Computed values

| Formula | Space group | System | Functional | Remark | Result | measured |
|---|---|---|---|---|---|---|
| ZrHf5C2P2 | Amm2 | biaxially strained by +3% in the (100) plane | r2SCAN meta-GGA | - | a-axis lattice constant 8.434 Å; b 3.522 Å; cell length c 11.21 Å; calculated density 10.67 g/cm^3; mean nearest-neighbour (NN) spacing 2.364 Å; d_min(C–first shell) 2.226 Å | - |
| C14H18Br2At2N2 | P-1 | P = 4.5 GPa | r2SCAN meta-GGA | - | a-axis lattice constant 6.821 Å; b 7.778 Å; cell length c 8.669 Å; calculated density 3.448 g/cm^3; mean nearest-neighbour (NN) spacing 1.280 Å; d_min(C–first shell) 1.076 Å | - |
| hafnium trisulfide | Cmcm | biaxially strained by +2% in the (010) plane | HSE06+D3 | - | a-axis lattice constant 5.177 Å; b 18.30 Å; cell length c 3.649 Å; calculated density 5.277 g/cm^3; mean nearest-neighbour (NN) spacing 2.318 Å; d_min(S–first shell) 2.057 Å | unstrained HfS3 (P21/m): density 5.7 g/cm³ |
| MnVBaP2 | I-4m2 | - | DFT (PBEsol) | doubtful | a-axis lattice constant 3.771 Å; cell length c 13.07 Å; calculated density 5.452 g/cm^3; mean nearest-neighbour (NN) spacing 2.521 Å | - |
| tetragonal strontium stannate | - | P = 3 GPa | r2SCAN meta-GGA | - | a-axis lattice constant 5.648 Å; cell length c 8.201 Å; calculated density 6.457 g/cm^3; mean nearest-neighbour (NN) spacing 2.152 Å; ⟨dNN⟩ (Sn site, 6-fold coordination) 2.045 Å | SrSnO3 (orthorhombic, Pnma) at ambient pressure: density 6.56 g/cm³ (powder, X-ray density) |
| CrLuO4 | I41/amd | ferromagnetically ordered | r2SCAN meta-GGA | - | a-axis lattice constant 7.029 Å; cell length c 6.192 Å; calculated density 6.316 g/cm^3; mean nearest-neighbour (NN) spacing 1.797 Å | CrLuO4 (I41/amd): a = 7.027, c = 6.2 Å (diffraction) |
| α-WB | I41/amd | at 10 GPa | r2SCAN meta-GGA | - | a-axis lattice constant 3.105 Å; cell length c 16.76 Å; calculated density 16.00 g/cm^3; mean nearest-neighbour (NN) spacing 2.086 Å; ⟨dNN⟩ (W site, 7-fold coordination) 2.330 Å | WB (α, I41/amd) at ambient pressure: density 15.744 g/cm³; WB (α-MoB type, tetragonal, I41/amd) at ambient pressure: a = 3.115, c = 16.92 Å |
| CoPt3Ni4 | Imm2 | +1% biaxial strain in the (100) plane | DFT (PBEsol) | - | a-axis lattice constant 3.543 Å; b 3.746 Å; cell length c 14.92 Å; calculated density 14.74 g/cm^3; mean nearest-neighbour (NN) spacing 2.525 Å; d_min(Pt–first shell) 2.527 Å | - |
| Mo2Nb2CN3 | P3m1 | uniaxial strain ε = +2.4% along [0001] | r2SCAN meta-GGA | - | a-axis lattice constant 2.905 Å; cell length c 11.78 Å; calculated density 8.331 g/cm^3; mean nearest-neighbour (NN) spacing 2.185 Å; d_min(N–first shell) 2.145 Å; maximum first-shell bond length around nitrogen 2.358 Å | - |
| Co2MnTa | P4/mmm | spin spiral with a rotation angle of 120° | DFT (PBEsol) | - | a-axis lattice constant 3.650 Å; cell length c 3.576 Å; calculated density 12.33 g/cm^3; mean nearest-neighbour (NN) spacing 2.555 Å | - |
| ZnCuAgGeTe4 | I-4 | biaxially strained by -1% in the (001) plane | r2SCAN meta-GGA | - | a-axis lattice constant 6.068 Å; cell length c 12.44 Å; calculated density 5.947 g/cm^3; mean nearest-neighbour (NN) spacing 2.602 Å; d_min(Cu–first shell) 2.554 Å; maximum first-shell bond length around copper 2.554 Å | - |
| Cu2Ti | Cmcm | uniaxial strain ε = -0.75% along [001] | r2SCAN meta-GGA | - | a-axis lattice constant 7.929 Å; b 4.532 Å; cell length c 4.344 Å; calculated density 7.444 g/cm^3; mean nearest-neighbour (NN) spacing 2.555 Å; d_min(Ti–first shell) 2.565 Å | - |
| Ag2BaGeSSe3 | P1 | - | HSE06 hybrid DFT | - | a-axis lattice constant 6.488 Å; b 6.547 Å; cell length c 6.549 Å; calculated density 5.453 g/cm^3; mean nearest-neighbour (NN) spacing 2.495 Å | - |
| MoW2NbS8 | P3m1 | - | r2SCAN+rVV10 | - | a-axis lattice constant 3.212 Å; cell length c 24.76 Å; calculated density 6.104 g/cm^3; mean nearest-neighbour (NN) spacing 2.422 Å; d_min(S–first shell) 2.412 Å; maximum first-shell bond length around sulfur 2.447 Å | - |
| CrMoCN | P3m1 | - | DFT (PBEsol) | - | a-axis lattice constant 2.782 Å; cell length c 5.399 Å; calculated density 7.983 g/cm^3; mean nearest-neighbour (NN) spacing 2.066 Å; d_min(N–first shell) 2.046 Å; maximum first-shell bond length around nitrogen 2.155 Å | - |
| C5FeO5 | C2/c | biaxially strained by +2% in the (001) plane | HSE06+D3 | - | a-axis lattice constant 11.97 Å; b 6.879 Å; cell length c 9.135 Å; calculated density 1.824 g/cm^3; mean nearest-neighbour (NN) spacing 1.203 Å; d_min(Fe–first shell) 1.784 Å | C5FeO5 (C2/c): a = 11.71, b = 6.8, c = 9.28 Å (X-ray diffraction, on the paper's own axes) |
| Cd3Hg2S5 | Imm2 | +1.5% biaxial strain in the (001) plane | HSE06 hybrid DFT | - | a-axis lattice constant 4.240 Å; b 21.18 Å; cell length c 5.779 Å; calculated density 5.750 g/cm^3; mean nearest-neighbour (NN) spacing 2.562 Å; d_min(S–first shell) 2.558 Å | - |
| Sr2SbTaO6 | R-3 | P = 6 GPa | r2SCAN meta-GGA | - | a-axis lattice constant 5.887 Å; cell length c 13.80 Å; calculated density 6.901 g/cm^3; mean nearest-neighbour (NN) spacing 2.104 Å; ⟨dNN⟩ (Sr site, 9-fold coordination) 2.756 Å | - |
| Au2Pd7 | P-31m | - | DFT (PBEsol) | - | a-axis lattice constant 4.798 Å; cell length c 6.800 Å; calculated density 13.95 g/cm^3; mean nearest-neighbour (NN) spacing 2.747 Å | - |
| VTe | Cmcm | +1% biaxial strain in the (001) plane | DFT (PBEsol) | - | a-axis lattice constant 4.233 Å; b 7.259 Å; cell length c 5.392 Å; calculated density 7.158 g/cm^3; mean nearest-neighbour (NN) spacing 2.737 Å; d_min(V–first shell) 2.696 Å | - |
| Cu2Ni5Ru | P-6m2 | P = 10 GPa | r2SCAN meta-GGA | - | a-axis lattice constant 2.490 Å; cell length c 16.24 Å; calculated density 9.940 g/cm^3; mean nearest-neighbour (NN) spacing 2.439 Å; d_min(Ni–first shell) 2.408 Å; volumetric change -4.427 % | - |
| Ga6InP7 | I-4m2 | biaxially strained by +1% in the (110) plane | HSE06 hybrid DFT | - | a-axis lattice constant 3.901 Å; cell length c 39.15 Å; calculated density 4.181 g/cm^3; mean nearest-neighbour (NN) spacing 2.390 Å; d_min(Ga–first shell) 2.374 Å; maximum first-shell bond length around gallium 2.383 Å | - |
| PdV2Ta6 | Immm | uniaxial strain ε = +1% along [010] | r2SCAN meta-GGA | - | a-axis lattice constant 3.284 Å; b 9.566 Å; cell length c 9.572 Å; calculated density 14.29 g/cm^3; mean nearest-neighbour (NN) spacing 2.752 Å; d_min(Ta–first shell) 2.743 Å | - |
| C8H6N2O2Te4 | P-1 | biaxially strained by +2% in the (010) plane | r2SCAN+D3(BJ) | - | a-axis lattice constant 4.271 Å; b 6.768 Å; cell length c 11.92 Å; calculated density 3.388 g/cm^3; mean nearest-neighbour (NN) spacing 1.363 Å; d_min(H–first shell) 1.086 Å | - |